DFT results

At the r²SCAN+rVV10 level, zinc blende Al0.75Sc0.25N doped with 4.17% B on the cation sites (0 GPa, Al34Sc12B2N48 quasirandom supercell, single configuration) (remark: not checked against measurements) shows a lattice parameter a of 4.460 angstrom. According to DFT-LDA, vacancy-compensated, anion-doped Pca2₁ ZrO2 with N on 3.12% of anion sites and 1.56% of O sites empty (Zr32O61N2 cell, film with (111) orientation at +2% equibiaxial strain) (remark: not checked against measurements) has a lattice parameter a of 5.249 angstrom, a b-axis lattice parameter of 5.065 angstrom and a lattice constant c of 5.073 angstrom. According to RPBE, rock-salt lutetium monobismuthide (remark: without dispersion, so weakly bound layers or chains may lie too far apart) has a lattice parameter a of 6.305 angstrom. Experimentally, it has a = 6.14 Å (polycrystal, X-ray diffraction). According to DFT-LDA, rutile TiO2 with 2 Ti replaced by Al and 1 oxygen vacancy in a supercell of 8 formula units ((110) film, biaxial strain ε = 0%, minimum-energy configuration among those sampled, Cm space group, ideal rutile coordinates with a ≤ b) (remark: not checked against measurements) has a lattice parameter a of 4.504 angstrom, a unit cell parameter b of 4.504 angstrom, a lattice parameter c of 2.927 angstrom, a V/Z of 29.69 Å³ and a max(abs(α − 90°), abs(β − 90°), abs(γ − 90°)) of 1.7 °. According to DFT-LDA, SrTiO3 (perovskite, 4 f.u. cell, 1 Hf in place of Ti) (P1 phase, (001) film, biaxial strain of +2%, a ≤ b in pseudocubic notation) (remark: not checked against measurements; for one orientation of the dopants) has a lattice parameter a of 3.981 angstrom, a unit cell parameter b of 3.981 angstrom, a lattice parameter c of 3.850 angstrom, a V/Z of 61.02 Å³, a mean octahedron–anion–octahedron bond angle of 164.2 ° and a max(abs(α − 90°), abs(β − 90°), abs(γ − 90°)) of 0.1 °. According to DFT-LDA, anatase TiO2 co-doped with 2 Ga and 1 Mo on Ti sites per 16 formula units (lowest-energy configuration found, relaxed to zero stress, space group P-4m2, parent anatase axes with a ≤ b) (remark: not checked against measurements) has a lattice parameter a of 3.735 angstrom, a unit cell parameter b of 3.735 angstrom, a lattice parameter c of 9.570 angstrom and a V/Z of 33.38 Å³. At the r2SCAN meta-GGA level, GaN (wurtzite), Zn content 4.17% and Ge content 4.17% of cation sites (0 GPa, Ga44Zn2Ge2N48 quasirandom supercell, single configuration) (remark: not checked against measurements) shows a lattice parameter a of 3.184 angstrom and a lattice constant c of 5.187 angstrom. According to GGA-PBEsol, planar-constrained hexagonal h-GaN with 4.17% of the cations replaced by B (ε_xx = ε_yy = +2% referred to the wurtzite phase's (0001) plane, one SQS realization, Ga46B2N48) (remark: not checked against measurements) has a lattice parameter a of 3.219 angstrom and a lattice constant c of 4.963 angstrom. According to DFT-LDA, polar orthorhombic (Pca21) Hf0.5Zr0.5O2 ((111) film at -1% biaxial strain, one quasi-random Hf16Zr16O64 cell) (remark: not checked against measurements) has a lattice parameter a of 5.173 angstrom, a b-axis lattice parameter of 4.980 angstrom and a lattice constant c of 4.998 angstrom. At the DFT-LDA level, strontium-doped ZnO, rocksalt phase, doping level 16.7% of cation sites (0 GPa, Zn40Sr8O48 quasirandom supercell, single configuration) (remark: not checked against measurements) shows a lattice parameter a of 4.421 angstrom. According to DFT-LDA, TiO2 (structure type: anatase) ((100) film at -2% biaxial strain, space group Imma, the ideal anatase cell's axes) (remark: not checked against measurements) has a lattice parameter a of 3.803 angstrom, a unit cell parameter b of 3.667 angstrom, a lattice parameter c of 9.272 angstrom and a V/Z of 32.33 Å³. At the DFT-LDA level, layered hexagonal AlN co-doped with 8.33 cat% Mg and 8.33 cat% Si, held flat (0 GPa, Al40Mg4Si4N48 quasirandom supercell, single configuration) (remark: not checked against measurements) shows a lattice parameter a of 3.284 angstrom and a lattice constant c of 4.100 angstrom. According to r²SCAN+rVV10, Te-substituted anatase TiO2 (4 Te on Ti sites per 8 formula units) (P1, one SQS, σ_ij = 0, ideal anatase frame with a ≤ b) (remark: not checked against measurements; the anatase cell is partly reconstructed; functionals give different forms of the anatase cell) has a lattice parameter a of 3.632 angstrom, a unit cell parameter b of 3.938 angstrom, a lattice parameter c of 11.572 angstrom, a V/Z of 40.89 Å³ and a max(abs(α − 90°), abs(β − 90°), abs(γ − 90°)) of 7.9 °. At the r²SCAN+rVV10 level, the perovskite polymorph of LaScO3 ((111) epilayer with +2% biaxial strain, sp. gr. P21/c, pseudocubic a ≤ b ≤ c) (remark: not checked against measurements) shows a lattice parameter a of 4.062 angstrom, a unit cell parameter b of 4.062 angstrom, a lattice parameter c of 4.090 angstrom, a V/Z of 67.41 Å³, a mean octahedron–anion–octahedron bond angle of 148.4 ° and a max(abs(α − 90°), abs(β − 90°), abs(γ − 90°)) of 1.7 °. According to HSE06 hybrid DFT, w-Al0.83Sc0.17N:Gd with Gd at 8.33% of cation sites (0 GPa, Al36Sc8Gd4N48 quasirandom supercell, single configuration) (remark: not checked against measurements) has a lattice parameter a of 3.250 angstrom and a lattice constant c of 5.047 angstrom. According to GGA-PBEsol, the perovskite polymorph of GdScO3 (coherently strained (001) film, biaxial ε_∥ = -3%, P21/m symmetry, referred to pseudocubic axes with b ≥ a) (remark: not checked against measurements) has a lattice parameter a of 3.821 angstrom, a unit cell parameter b of 3.821 angstrom, a lattice parameter c of 4.056 angstrom, a V/Z of 59.14 Å³, a mean octahedron–anion–octahedron bond angle of 140.9 ° and a max(abs(α − 90°), abs(β − 90°), abs(γ − 90°)) of 2.9 °. According to GGA-PBEsol, wurtzite AlN with In on 33.3% of the cation sites ((0001) film at -3% biaxial strain, one quasi-random Al32In16N48 cell) (remark: not checked against measurements) has a lattice parameter a of 3.149 angstrom and a lattice constant c of 5.334 angstrom. At the DFT-LDA level, Te-doped polar orthorhombic Hf0.5Zr0.5O2 (Pca2₁) with Te on 12.5% of cation sites (0 GPa, Hf14Zr14Te4O64 quasirandom supercell, single configuration) (remark: not checked against measurements) shows a lattice parameter a of 5.249 angstrom, a b-axis lattice parameter of 5.028 angstrom and a lattice constant c of 5.030 angstrom. According to r²SCAN+rVV10, o-ZrO2 (Pca2₁, polar) ((101) film, ε_xx = ε_yy = +1%) (remark: not checked against measurements) has a lattice parameter a of 5.275 angstrom, a b-axis lattice parameter of 5.111 angstrom and a lattice constant c of 5.087 angstrom. At the GGA-PBEsol level, w-AlN:B with B at 20.8% of cation sites (0 GPa, Al38B10N48 quasirandom supercell, single configuration) (remark: not checked against measurements) shows a lattice parameter a of 3.002 angstrom and a lattice constant c of 4.817 angstrom. At the r²SCAN+rVV10 level, w-AlN:La with La at 16.7% of cation sites ((0001) epitaxial film, +3% biaxial strain, alloy modeled by one Al40La8N48 SQS) (remark: not checked against measurements) shows a lattice parameter a of 3.343 angstrom and a lattice constant c of 5.085 angstrom. At the r²SCAN+rVV10 level, zinc blende AlN co-doped with 16.7% Sr and 16.7% Sn on the cation sites (0 GPa, Al32Sr8Sn8N48 quasirandom supercell, single configuration) (remark: not checked against measurements) shows a lattice parameter a of 4.642 angstrom. At the DFT-LDA level, AlN (wurtzite), Ca content 8.33% and Si content 8.33% of cation sites ((0001) epitaxial film, -3% biaxial strain, alloy modeled by one Al40Ca4Si4N48 SQS) (remark: not checked against measurements) shows a lattice parameter a of 3.030 angstrom and a lattice constant c of 5.101 angstrom. At the r²SCAN+rVV10 level, zinc blende Al0.83Sc0.17N with Lu on 12.5% of the cation sites (stress-free, one quasi-random Al34Sc8Lu6N48 cell) (remark: not checked against measurements) shows a lattice parameter a of 4.539 angstrom.